Calculated properties

## SnSiS4 in I-4
GGA-PBEsol results
directional harmonic mean hole mass ⟨1/mh*⟩⁻¹: 0.765 m_e
G_Hill: 12.18 GPa
E_VRH: 30.14 GPa
second-order elastic constant C11: 36.09 GPa
second-order elastic constant C12: -0.38 GPa

## Mn in Fm-3m, no. 225
TM results
electronic density of states near the Fermi level (within about 0.4 eV): 1.453 states/eV per atom

## PbCdSe2 in R3m, no. 160, on the lattice of PbHgSe2
B1WC results
computed direct band gap: 1.838 eV

## EuAg2GaGe in I4mm, no. 107
r²SCAN results
electronic density of states near the Fermi level (within about 0.2 eV): 1.120 states/eV per atom
degree of spin polarisation around EF: 67.56 %
G_Hill: 32.00 GPa
E_VRH: 83.66 GPa
second-order elastic constant C11: 120.6 GPa
second-order elastic constant C12: 26.33 GPa

## ordered Sn0.5Si0.5HfO4 in Cmmm, no. 65
GGA-PBEsol results
remark: without LO-TO splitting
highest phonon wavenumber at q = 0 (without LO–TO splitting): 802 cm^-1

## Ca2AgO6I in R3, no. 146, +4.5% uniaxial strain along [1-100], other dimensions held
r²SCAN results
computed direct band gap: 1.967 eV

## marcasite-type FeSe2 in Pnnm, no. 58, at 4 GPa
TPSSh results
computed direct band gap: 1.915 eV

## TiNi2 in Fd-3m, no. 227
PET-OMAD-S (machine-learned potential) results
remark: without LO-TO splitting
highest phonon wavenumber at q = 0 (without LO–TO splitting): 416 cm^-1

## zinc-blende LaN
r²SCANh results
computed direct band gap: 3.146 eV

## MgGeO3 in C2/m
GGA-PBEsol results
bulk modulus B0: 127 GPa
expt.: MgGeO3 (ilmenite, R-3): bulk modulus = 195 GPa

## ordered Mg0.25Zn0.5Hg0.25Te in Pm, no. 6
vdW-DF2 results
directional harmonic mean hole mass ⟨1/mh*⟩⁻¹: 0.159 m_e

## TaW3Mo4 in Pmmm, +1.5% biaxial strain in the (100) plane, other dimensions held
HSE06 results
computed band gap: 0.0 eV

## Ta8Co3C in P422, no. 89
r²SCAN results
wavenumber of the lowest-lying optical phonon at the Brillouin zone centre (negative if imaginary): -201.6 cm^-1

## MgTaPd6 in P4/mmm, no. 123
r²SCAN results
intrinsic resistivity at 300 K: 14 μΩ·cm

## ordered Ga0.6Al0.4As0.2Sb0.8 in Imm2, no. 44
PET-OMat-S (machine-learned potential) results
bulk modulus B0: 48 GPa

## ordered Cs0.5K0.5HI2 in I422, no. 97, at 2 GPa
LDA results
remark: without LO-TO splitting
highest phonon wavenumber at q = 0 (without LO–TO splitting): 1034 cm^-1

## Cd2SnO4 in C2/m
HSE06 results
remark: without LO-TO splitting
highest phonon wavenumber at q = 0 (without LO–TO splitting): 665 cm^-1

## PtCu in P4/nmm, no. 129, on the lattice of PtAu
r²SCAN results
remark: doubtful
unscreened plasma frequency along c: 4.356 eV

## FePt2Cd in P4/mmm, no. 123
HSE06 results
remark: without LO-TO splitting
highest phonon wavenumber at q = 0 (without LO–TO splitting): 238 cm^-1

## AgCoP in F-43m, no. 216, on the lattice of RhCoP
SCAN+rVV10 results
net spin moment: 0.4 μB/atom

## CdPbF6 in R-3, no. 148, -1.5% biaxial strain in the (0001) plane
DD-RSH-CAM results
computed direct band gap: 7.520 eV

## In2Al5P7 in I-4m2, no. 119
PET-OMat-S+D3(BJ) (machine-learned potential) results
remark: without LO-TO splitting
highest phonon wavenumber at q = 0 (without LO–TO splitting): 467 cm^-1

## Ba2GeO4 in Pnma, no. 62
DD-RSH-CAM+SOC results
computed band gap: 7.7 eV

## ordered Mg0.2Cd0.4Zn0.4S in Imm2, no. 44, +1% biaxial strain in the (001) plane
r²SCAN results
energy relative to the unstrained structure: 0.894 meV/atom
average of the two in-plane principal stresses (tension taken as positive): 0.631 GPa